GW (G0W0@r²SCAN) gives MgZrN₂ (R-3m, rhombohedral) (ε_biax = +1% in the (0001) plane) a calculated smallest direct gap of 3.012 eV. HSE06 gives ScZn2 (P-62m) a density of states within about 0.2 eV of the Fermi level of 0.324 states/eV per atom. PBEsol+U predicts that CaCo₂Ge₂ (I4/mmm, tetragonal) has a density of states within about 0.2 eV of the Fermi level of 0.455 states/eV per atom. PBEsol predicts that CrW₃Si₈ (C222, orthorhombic) (remark: doubtful: the cell and its end members may not have kept one structure) has an energy of mixing from CrSi2 and WSi2 in the Fddd structure of 13.88 meV/atom. revTPSS gives La₄Ag₃Zn (P4/mmm, tetragonal) (remark: doubtful: it includes the strain energy of another functional's geometry) a formation energy of -0.20 eV per atom. r2SCAN predicts that SrCuRuGe₂ (I-4m2, tetragonal) has a calculated band gap of 0.00 eV. PBEsol predicts that CuAu-ordered Ga₀.₅Al₀.₅As (P-4m2, tetragonal) (at 3 GPa) has a change in volume of -3.798 %. HSE12s+SOC predicts that Ti₂Cu₂C (R-3m, rhombohedral) (constrained to the Ti₂Au₂C lattice) has a calculated band gap of 0.00 eV. HISS predicts that L12 Ag₃In (+2.25% shear deformation between [001] and [110]) has a lowest optical phonon at the zone centre (negative if imaginary) of 94.05 cm⁻¹. MGGAC gives Ba3HfTi2O9 (P-3m1) (remark: doubtful) a hole mass (harmonic mean over directions) of 1.242 m_e. r²SCAN+D3(BJ) gives zinc-blende GaSb (at 4.5 GPa) a calculated band gap of 0.87 eV. Experimentally, GaSb (zincblende, F-43m) at ambient pressure has a band gap of 0.7 eV (300 K). LDA gives Mg₂Al₂S₃Te₂ (P-3m1, trigonal) (-2.4% biaxial (0001) strain at constant perpendicular cell length) a calculated band gap of 2.01 eV. r²SCAN+D3(BJ) predicts that ordered InTe₀.₂₅Se₀.₂₅S₀.₅ (R3m, rhombohedral) (remark: without LO-TO splitting) has a highest zone-center phonon frequency of 262 cm⁻¹. r2SCAN gives ordered Sn₀.₅Si₀.₅O₂ (I-4, tetragonal) a volume of 17.9 Å³ per atom. r2SCAN predicts that gamma-TiCu (P4/nmm, tetragonal) (ε_biax = +3% in the (110) plane) has a lattice constant a of 3.115 Å, a lattice constant c of 6.038 Å, a density of 6.323 g/cm³, a mean distance to the nearest neighbour of 2.560 Å, a shortest distance from Cu to its first shell of neighbours of 2.511 Å and a longest distance from Cu to its first shell of neighbours of 2.792 Å. Measurements on unstrained TiCu (amorphous) find a density of 6.25 g/cm³. Measurements on unstrained TiCu (γ, B11, P4/nmm) find a = 3.107, c = 5.919 Å. HSE06 predicts that YPdCd₄ (F-43m, cubic) has a formation energy of -0.26 eV per atom. PBEsol predicts that Y3AlC (Pm-3m) has a calculated band gap of 0.00 eV. PBEsol gives SnGe₂S₆ (Fdd2, orthorhombic) (remark: without LO-TO splitting) a highest zone-center phonon frequency of 425 cm⁻¹. HSE06 gives AgCdIrH₆ (F-43m, cubic) (constrained to the NaCdIrH₆ lattice) (remark: without LO-TO splitting) a highest zone-center phonon frequency of 2132 cm⁻¹. AM05 gives CaZnTe₂ (P-31m, trigonal) a formation energy of -0.79 eV per atom. r²SCAN0 predicts that Hg₃Mg₃S₅Te (P3m1, trigonal) has a calculated band gap of 0.96 eV. RS-DDH gives MgBe₂Se₃ (Cc, monoclinic) (constrained to the MgBe₂S₃ lattice) a calculated band gap of 3.42 eV. PBEsol predicts that BeMn₃Te₄ (P3m1, trigonal) (remark: not the ground state) has a formation energy of 0.07 eV per atom. PBEsol gives SrAuCuSi₂ (I-4m2, tetragonal) a bulk modulus of 98 GPa.